Calculated properties

Measurements on unstrained GaSe (P63/mmc) find a volume of 24.24 Å³/atom (diffraction). With MACE-MPA-0 (machine-learned potential), we obtain for tetragonal gallium selenide (GaSe) (I4/mcm, no. 140) (uniaxial [110] strain of -2.4%) a V/N of 23.9 Å³ per atom.
With GGA-PBEsol, we obtain for Al4GaN5 (R3m) (-1.6% biaxial strain in the (0001) plane) a direction-averaged hole mass m_h (harmonic mean) of 0.681 m0, a strain energy per atom of 8.664 meV/atom and a mean biaxial stress (tension positive) of -8.195 GPa.